Computed values

- ZrGeO4 in Cmmm: hybrid DFT (HSE06) cell volume per atom 11 Å³/atom; vs expt.: ZrGeO4 (I41/a): volume = 10.41 Å³/atom (diffraction)